Simulation summary

DFT-r2SCAN run on In5GaP4As2 (P3m1), neutral As-on-P antisite (site 1 of 4), 36-atom cell finished: computed widest gap near the Fermi level = 0.543 eV, computed gap between filled and empty levels = 0.543 eV
DFT-HSE06 run on CdAs2 (I4122), Fe substituting for As, 1 in 16 finished: computed widest gap near the Fermi level = 0.920 eV, computed gap between filled and empty levels = 0.920 eV, net spin moment of the cell = 3 μB, largest spin moment on one atom = 3.073 μB; vs experiment: undoped CdAs2 (tetragonal, I4122): band gap 1.0 eV
BLYP+D3 run on Cs2AuH5 (I4mm), Rb substituting for Cs, 1 in 8 (remark: doubtful) finished: computed widest gap near the Fermi level = 1.719 eV
DFT-HSE06 run on double perovskite Ca2AlNbO6, V_Nb[0] defect, 40-atom cell finished: computed widest gap near the Fermi level = 2.340 eV, computed gap between filled and empty levels = 0.312 eV, net spin moment of the cell = 5 μB, largest spin moment on one atom = 0.712 μB
HISS run on Cs2CoS2F (P-3m1, No. 164), Ba_Cs defect, 1 in 8 (remark: doubtful) finished: computed widest gap near the Fermi level = 2.182 eV
sX-LDA run on β-PbO2 (P42/mnm, No. 136), Si_Pb defect, 1 in 8 finished: computed widest gap near the Fermi level = 0.310 eV, computed gap between filled and empty levels = 0.310 eV; vs experiment: undoped PbO2 (β, P42/mnm): optical gap 1.7 eV
DD-RSH-CAM run on Be2Zn4SeTe5 (Cm, No. 8), Se_Te[0] defect (site 2 of 5), 36-atom cell finished: computed widest gap near the Fermi level = 2.664 eV, computed gap between filled and empty levels = 2.664 eV
r2SCAN+SOC run on La3CdAlS7 (P63), neutral Cd interstitial, 24-atom cell finished: computed widest gap near the Fermi level = 1.359 eV, computed gap between filled and empty levels = 0.888 eV
HSE06+D3(BJ) run on beta-GaS (P63/mmc) finished: computed widest gap near the Fermi level = 2.426 eV, computed gap between filled and empty levels = 2.426 eV; vs experiment: band gap 2.52 eV (layered hexagonal, photoconductivity spectroscopy)
DFT-HSE06 run on Sr2Sb2O2S3 (C2/m), neutral O vacancy, 27-atom cell finished: computed widest gap near the Fermi level = 1.479 eV, computed gap between filled and empty levels = 1.479 eV; vs experiment: undoped Sr2Sb2O2S3 (P21/c): band gap 2.44 eV (powder, diffuse reflectance)
DFT-HSE06 run on AgCu2PS4 (Pmn21, No. 31) finished: computed widest gap near the Fermi level = 2.428 eV, computed gap between filled and empty levels = 2.428 eV
r2SCAN0 run on NaLaNiWO6 (P21/m), Mn substituting for Na, 1 in 4 finished: computed widest gap near the Fermi level = 3.401 eV, computed gap between filled and empty levels = 1.161 eV, net spin moment of the cell = 12 μB, largest spin moment on one atom = 4.486 μB